formula; symmetry; case; lab value; method; mean atomic volume [Å³ per atom]
Ga3BAs4; R3m; -; -; GFN1-xTB (tight binding); 21.2
Ge2Ga2Te5; P-3m1; under biaxial strain of -2.4% in the (0001) plane; -; LDA; 25.2
CaSnSe2; R-3m; -; -; GGA-PBE; 27.6
ZnTe; P63mc; -; ZnTe (F-43m): volume 28.22 Å³/atom (diffraction); GGA-PBEsol; 28.0